| crystal | space group | case | method | remark | result | experimental value |
|---|---|---|---|---|---|---|
| Ta₁₇C₉N₁₀ | C2/m | - | DFT (r2SCAN) | - | modulus of rigidity 198 GPa; elastic modulus (E) 490 GPa | - |
| Th₃Sc₃Zr₄Pt₇Au₃Pb₇Sn₃ | R3m | - | r2SCAN+rVV10 | - | bulk elastic modulus 118 GPa | - |
| Li₃Hf₆N₈ | P3̄m1 | - | DFT (r2SCAN) | - | density ρ 10.63 g/cc; energy relative to competing phases 53 meV/atom; energy of cohesion 6.44 eV atom⁻¹; density of states at the Fermi level 0.14 per eV per atom | - |
| Ta₂VO₆ | P4₂/mnm | - | PBE0 | - | volume per atom 11.6 Å³ per atom | volume 11.05 Å³/atom (diffraction) |
| Zn₄Be₃Si₃O₁₂ | P4̄3n | neutral Zn monovacancy | DFT (r2SCAN) | - | vacancy-induced change in total magnetic moment 0.00 μB | - |
| FeTaSb₇(BF₄)₇F₃₆ | Pm | - | r2SCAN+rVV10 | the magnetic order is undecided | largest atom-resolved magnetic moment 3.75 μB; μ_0M_s 0.06 T; min(E_non-FM) − EFM -1 meV per magnetic atom | - |
| Ag₃₂AsO₁₆N₁₅S₈ | P1 | - | r2SCANh | - | magnetization M 0.00 μB per atom | - |
| MnNiSi | Pnma | - | DFT (r2SCAN) | - | density ρ 6.55 g/cc; energy relative to competing phases -70 meV/atom; energy of cohesion 4.71 eV atom⁻¹; density of states at the Fermi level 0.24 per eV per atom | - |